[PET-OMAD-S (machine-learned potential)] N2NbSc (P-6m2): mean atomic volume = 10.7 A^3/atom
[GGA-PBEsol] rock-salt mercury(II) selenide (Fm-3m), at 4.5 GPa: mean atomic volume = 21.7 A^3/atom [observed: HgSe (F-43m) at ambient pressure: volume = 28.07 Å³/atom (diffraction)]
[r²SCAN] As3Mg2Ni10P (C2): mean atomic volume = 12.9 A^3/atom
[PET-MAD-S 1.6 (machine-learned potential)] HgMgSe2 (R3m): mean atomic volume = 28.0 A^3/atom
[PET-OMat-S (machine-learned potential)] Fe2Pt (P-3m1), at 5 GPa: mean atomic volume = 12.6 A^3/atom
[r²SCAN] CdPbSe2 (P63mc), -1.5% uniaxial deformation along [11-20]: mean atomic volume = 30.4 A^3/atom
[GGA-PBEsol] GeTaY (P4/nmm): mean atomic volume = 20.5 A^3/atom
[HSE] OSiV3 (Cmcm): mean atomic volume = 11.1 A^3/atom